Within rVV10, Au<sub>2</sub>SnBr<sub>6</sub> (space group R-3) (at 4 GPa) is found to have a volume of 25.8 Å³/atom.
ordered HgAs<sub>0.25</sub>P<sub>1.75</sub> (space group P1) was studied in HISS, where its volume equals 23.1 Å³/atom.
tantalum monophosphide (TaP) (space group I4<sub>1</sub>md) was studied in DFT (PBEsol), where its volume equals 15.4 Å³/atom.
ordered TiSi<sub>0.5</sub>Ge<sub>0.5</sub> (space group P2/m) was studied in r2SCAN meta-GGA, where its volume equals 15.2 Å³/atom.
aluminum orthoarsenate (AlAsO<sub>4</sub>) (space group P2<sub>1</sub>) was studied in r2SCAN meta-GGA, where its volume equals 16.4 Å³/atom. Experiment gives AlAsO4 (P3121) a volume of 13.63 Å³/atom (293 K, diffraction).
Within HISS, NbPtAl2 (space group P4/mmm) is found to have a volume of 15.4 Å³/atom.
Within TPSS, LiNaO (space group P4/nmm) is found to have a volume of 12.6 Å³/atom.
Within r2SCAN meta-GGA, ordered CdS<sub>0.6</sub>Te<sub>0.4</sub> (space group I-4m2) (-1.5% uniaxial strain along [001]) is found to have a volume of 28.9 Å³/atom.